DFT results

When BiSbSeTe2 (R3m) is calculated with PET-OMat-S+D3(BJ) (machine-learned potential), the bulk modulus is 44 GPa.
When Fe_{Mg} in wurtzite MgO (substitution level 1/18) is calculated with DFT (PBEsol), the length of lattice vector a is 3.300 Å, the unit-cell edge length c is 5.030 Å, the ⟨d_NN⟩ (dopant site, 4-fold coordination) is 1.997 Å and the change in average atomic volume is 0.233 %.
We ran DFT (PBE) on the (001) surface of GaAl2 (Immm) (4.3 Å film) and found that its DOS within ~0.2 eV of E_F is 0.422 states/eV per atom.
When N_{O} (next to 3 Cd and 1 Sn) in inverse spinel Cd2SnO4 (Imma) (substitution level 1/16) is calculated with DFT (PBEsol) (remark: doubtful: it includes the strain energy of another functional's geometry), the substitution energy is 4.44 eV.
We ran PET-OMAD-S (machine-learned potential) on the (110) facet of SnSiGe2 (I-42d) (hydrogen-terminated film, 6.3 Å thick) and found that its γ (relative to bulk and molecular H2) is 0.317 J m⁻².
We ran DFT-LDA on GaF3 (R-3c) and found that its volume is 10.9 Å³ per atom. Measurements on it find a volume of 11.77 Å³/atom (293 K, diffraction).
When the (100) facet of La2Rh2Cd (P4/mbm) (film 3.8 angstroms in thickness) is calculated with DFT (PBEsol), the surface formation energy is 1.09 J m⁻².
We ran DFT (PBE) on the (100) facet of MgZnO2 (Pmn2_1) (film 6.6 angstroms in thickness) and found that its electron affinity is 3.56 eV.
We ran DFT (PBE) on HfZrTi2W8 (P3m1) and found that its c33 is 336.6 GPa and its c44 is 66.46 GPa.
When a sheet of TaWS4 is calculated with DFT (PBE), the length of lattice vector a is 3.270 Å, the lattice constant b is 5.682 Å and the vertical height h between the lowest and highest atoms is 3.135 Å.
We ran PBE+D3(BJ) on neutral H_{i} in alpha-SnO (P4/nmm) (32-atom simulation cell, Sn-rich chemical potentials) and found that its energy of formation is 1.23 eV.
We ran DFT (PBE) on the (11-20) facet of Ga2Al2P3As (R3m) (film 3.9 angstroms in thickness) and found that its electron affinity is 3.73 eV.
When the (11-20) facet of AuCuSnBi (P3m1) (film 4.4 angstroms in thickness) is calculated with PET-OMAD-S (machine-learned potential), the surface formation energy is 0.63 J m⁻².
When an atomically thin sheet of 6H-CdI2 (P-3m1) (layer count 4) is calculated with PBE+D3(BJ), the cleavage energy is 0.23 J m⁻².
We ran DFT (PBEsol) on neutral H_{i} in CsRb3H4 (Pm-3m) (32-atom host supercell, chemical potentials taken from the elemental phases) and found that its energy of formation is 0.98 eV.
We ran PET-OMat-S (machine-learned potential) on the (010) facet of InAlB2Sb4 (Cm) (film 8.1 angstroms in thickness) and found that its surface formation energy is 0.31 J m⁻².